AM05 run on IrCoPbO6 (iridium cobalt lead oxide) (space group P-31c) finished: theoretical VBM–CBM gap = 0.00 eV
DFT-PBEsol run on NpCuSbO (space group P4/nmm), shear strain of +3.6% between the [110] and [001] directions finished: theoretical VBM–CBM gap = 0.00 eV
DFT (r2SCAN) run on CdHg3Se2Te2 (space group R3m), under 2 GPa finished: theoretical VBM–CBM gap = 0.00 eV
DFT (r2SCAN) run on cubic hafnium(IV) nitride, [111] axis strained uniaxially by -2.4% finished: theoretical VBM–CBM gap = 1.35 eV; vs experimental value: unstrained Hf3N4 (I-43d): band gap = 1.8 eV (at an unstated temperature, by x-ray absorption and emission)
HSE06+D3 run on C6H12N2PdS4 (space group P-1), under 3 GPa finished: theoretical VBM–CBM gap = 3.25 eV
hybrid DFT (HSE06) run on ordered CdS0.5Te0.5 (space group P4/mmm) finished: theoretical VBM–CBM gap = 0.00 eV
MVS run on C4H9N (space group P21/c), shear strain of +6.75% between the [100] and [010] directions (remark: doubtful: the cell may not be fully relaxed) finished: theoretical VBM–CBM gap = 4.78 eV
HSE06+D3 run on C7H3ClN2O2 (space group P-1) finished: theoretical VBM–CBM gap = 3.87 eV